[PBE] KNbS3 (R3m): elastic tensor component C44 = 0.92 GPa
[PBE] GeSb2SeTe3, sheet, +2% uniaxial strain along a shortest lattice vector, other dimensions held: mean nearest-neighbour (NN) spacing = 2.932 angstrom, vertical distance between the top and bottom atoms = 10.96 angstrom, shortest Se nearest-neighbour distance = 2.670 angstrom, distance from selenium to the furthest atom in its first coordination sphere = 2.714 angstrom
[PBE] ZrSiC2 (P3m1): volume = 13.4 A^3/atom
[PBE] HfWO5 (Pmn21): conduction-band effective mass = 0.82 m_0
[PBE0] ScInCd2Al2O8 (Pm), under 3 GPa pressure: theoretical band gap Eg = 3.80 eV
[PBEsol] YFe2 (Fd-3m), using the ZrFe2 cell parameters: total magnetic moment per atom = 0.85 Bohr magnetons per atom; vs expt.: unstrained YFe2 (Fd-3m): net moment 0.967 μB/atom (at 4.2 K)
[PET-MAD-S 1.6 (machine-learned potential)] Al2NP (P3m1): elastic tensor component C44 = 61.17 GPa
[MACE-MPA-0 (machine-learned potential)] Co7Cu (C2/m): frequency of the lowest Γ-point optical mode (negative values denote imaginary frequencies) = 130.5 cm⁻¹
[LDA] GeSc2Se2Te2 (R3m), under 2 GPa pressure: D(E) averaged from about 0.2 eV below to about 0.2 eV above EF = 0.823 states/eV per atom
[MACE-MPA-0+D3(BJ) (machine-learned potential)] La2Si3O9 (P6_3/m): volume = 14.4 A^3/atom
[GW (G₀W₀@PBE)] Sr2CaMoO6 (Fm-3m), under 4.5 GPa pressure: theoretical band gap Eg = 3.52 eV; vs expt.: Sr2CaMoO6 (P21/c) at ambient pressure: band gap 2.7 eV (powder, diffuse reflectance)
[r2SCAN] ZrS2, freestanding sheet, uniaxial strain of +1% parallel to the shortest primitive vector: ionization potential (IP) = 6.80 eV